Simulation summary

crystal; symmetry; method; formation energy [eV per atom]; measured
HfSi3O8; No. 156; SevenNet-0 (machine-learned potential); -2.93; -
LaZn; No. 221; PBEsol; -0.28; formation enthalpy = -60 kJ/mol (give or take 0.053, at 298 K, by solution calorimetry in tin)
VTaC2; No. 123; optB86b-vdW; -0.56; -
Fe2PtPd; No. 25; PBEsol; -0.11; -